{"compound": "silver zinc phosphate (AgZnPO4)", "space_group": "I-4", "system": "-0.8% isotropic strain within the (001) plane", "measured": "unstrained AgZnPO4 (P21/c): volume = 14.08 Å³/atom (296 K, diffraction)", "method": "revM06", "volume per atom [Å³ per atom]": 14.2}
{"compound": "TaVSiC3", "space_group": "P3m1", "method": "DFT-r2SCAN", "lowest zone-center optical phonon frequency (negative if imaginary) [cm⁻¹]": 98.16}
{"compound": "LuCo2Ge2", "space_group": "I4/mmm", "system": "+3% uniaxial strain along [001]", "method": "DFT-HSE06", "volume per atom [Å³ per atom]": 15.2}
{"compound": "SrPd7", "space_group": "Fm-3m", "system": "fixed CaPd7 cell", "method": "SG4", "calculated energy band gap [eV]": 0.00}
{"compound": "TaVCo6", "space_group": "Cmmm", "method": "AM05", "remark": "doubtful", "total magnetic moment per atom [Bohr magnetons per atom]": 0.57}
{"compound": "InGaAl3P5", "space_group": "R3m", "method": "r²SCAN+rVV10", "formation energy from the elements [eV atom⁻¹]": -0.59}
{"compound": "Ba2CaCl6", "space_group": "P-62m", "system": "fixed Ba2SrCl6 cell", "method": "DFT (LDA)", "calculated energy band gap [eV]": 4.03}
{"compound": "Sc2Rh6B", "space_group": "Fm-3m", "method": "DFT-r2SCAN", "volume per atom [Å³ per atom]": 14.0}
{"compound": "HfNbSnC", "space_group": "P-3m1", "method": "rVV10", "formation energy from the elements [eV atom⁻¹]": -0.57}
{"compound": "BaRh2As", "space_group": "R-3m", "system": "fixed BaRh2Sb cell", "method": "DFT-r2SCAN", "remark": "doubtful", "bulk resistivity × MFP, c direction [10⁻¹⁶ Ω m²]": 308.3}
{"compound": "Pd5ZnAs", "space_group": "P4/mmm", "method": "DFT-r2SCAN", "calculated energy band gap [eV]": 0.00}
{"compound": "ramsdellite-type titanium dioxide", "system": "+2.4% isotropic strain within the (100) plane", "measured": "unstrained TiO2 (Pnma): volume = 11.43 Å³/atom (diffraction)", "method": "DFT-HSE06", "volume per atom [Å³ per atom]": 11.7}